- tetragonal BaMgAsF in P4/nmm, no. 129: PET-OMAD-S+D3(BJ) (machine-learned potential) mean phonon thermal conductivity κ_ph at a temperature of 300 K 5.191 W/(m K), 300 K lattice thermal conductivity (LTC) transverse to the c axis 6.334 W/(m K), lattice thermal conductivity parallel to c (300 K) 2.906 W/(m K), isotopically pure lattice thermal conductivity κ_pure at 300 K, averaged over x, y and z 5.325 W/(m K)
- monoclinic Cs5F4I in C2/m, no. 12: HSE06 hybrid DFT (remark: without LO-TO splitting) highest optical phonon frequency at Γ 201 cm-1
- Fr2BaCl4 in I4/mmm: rMS-RPBEl volume per atom 50 Å3/atom
- trigonal Ni9Ga2Ge in P-3m1, no. 164: r2SCAN+rVV10 electronic density of states near the Fermi level (within about 0.4 eV) 0.621 states/eV per atom, spin polarization near E_F -45.26 %, maximum site-projected spin moment 0.297 μB, enthalpy of mixing ΔH_mix from the Pm-3m end members Ni3Ge and Ni3Ga -0.354 meV per atom
- orthorhombic BeZnS2 in Pmn21, no. 31: TPSSh calculated minimum direct band gap 3.678 eV
- tetragonal BeAg2Br4 in I-42m, no. 121: HSE06 hybrid DFT (remark: doubtful) hole conductivity effective mass (directional harmonic mean) 0.957 m0
- MgZn3Se2Te2 in P3m1, at 4 GPa: PET-OMat-S+D3(BJ) (machine-learned potential) (remark: without LO-TO splitting) highest optical phonon frequency at Γ 352 cm-1
- Ge4AsP3 in I4mm, at 9 GPa: DFT-LDA electronic density of states near the Fermi level (within about 0.2 eV) 0.201 states/eV per atom
- BaCaN4 in C2, -2% biaxial strain in the (001) plane: MS-PBEl electronic density of states near the Fermi level (within about 0.2 eV) 0.475 states/eV per atom
- C15 NbCr2, +2.4% axial strain in the [110] direction: r2SCAN meta-GGA crystal density 7.865 g/cm^3, average distance from each atom to its closest neighbor 2.570 Å, shortest Cr–neighbor distance in the first coordination shell 2.435 Å, longest Cr bond length in the first coordination shell 2.503 Å, average lateral strain -0.869 %; vs experimental value: unstrained NbCr2 (Fd-3m): density = 7.7 g/cm³
- trigonal CaLa in P-3m1, no. 164: r2SCAN meta-GGA (ρλ)_ab 16.34 10⁻¹⁶ Ω m², ρ_0λ along c 17.30 10⁻¹⁶ Ω m²
- CdZn4Se5 in I-4m2: HSE06 hybrid DFT crystal density 5.266 g/cm^3, average distance from each atom to its closest neighbor 2.491 Å, cell length a 4.082 Å, cell parameter along the c axis 29.10 Å, mean distance d_avg of the 4 nearest atoms from the Cd site 2.634 Å
- tetragonal AlB2P2As in I-4m2, no. 119, -1.5% (100) biaxial strain: r2SCAN+D4 volume per atom 15 Å3/atom
- monoclinic BeHgS2 in Cm, no. 8: r2SCAN meta-GGA cell length a 12.43 Å, b 3.705 Å, cell parameter along the c axis 6.780 Å, crystal density 5.881 g/cm^3, average distance from each atom to its closest neighbor 2.216 Å, interaxial angle β in the conventional cell 98.12 degrees
- monoclinic Li2CrOF5 in Cm, no. 8, fixed Li2MoOF5 cell: PET-OMat-S (machine-learned potential) (remark: without LO-TO splitting) highest optical phonon frequency at Γ 899 cm-1
- tetragonal Co2CuSn in P4/mmm, no. 123: r2SCAN meta-GGA (remark: doubtful: it relaxed to a cell whose proportions differ from the given one's by over 8%) volume per atom 13 Å3/atom
- tetragonal Sc3Ni2Hg in P4/mmm, no. 123: r2SCAN meta-GGA calculated VBM–CBM gap 0.0 eV
- BaRh2GeP in I4mm: r2SCAN+rVV10 electronic density of states near the Fermi level (within about 0.2 eV) 0.380 states/eV per atom
- ω-Nb in P6/mmm: HSE06 hybrid DFT volume per atom 18 Å3/atom; vs experimental value: Nb (Im-3m): volume = 17.98 Å³/atom (diffraction)
- monoclinic Cu2Te2Se in C2/m, no. 12, fixed Ag2Te2Se cell: HSE06 hybrid DFT lowest Γ-point phonon frequency excluding acoustic modes (imaginary reported as negative) -88.94 cm-1
- orthorhombic Hg2SeTe in Pmn21, no. 31: DFT (PBEsol) lowest Γ-point phonon frequency excluding acoustic modes (imaginary reported as negative) 16.70 cm-1, mean phonon thermal conductivity κ_ph at a temperature of 300 K 1.079 W/(m K), isotopically pure lattice thermal conductivity κ_pure at 300 K, averaged over x, y and z 1.080 W/(m K)
- orthorhombic TiMo2TaSi4 in Pmm2, no. 25, -3% axial strain in the [010] direction: DFT-LDA electronic density of states near the Fermi level (within about 0.2 eV) 0.519 states/eV per atom
- TiIr4 in I4/m: AM05 electronic density of states near the Fermi level (within about 0.4 eV) 0.717 states/eV per atom
- hexagonal W4ZnGeC2 in P-6m2, no. 187: TM volume per atom 13 Å3/atom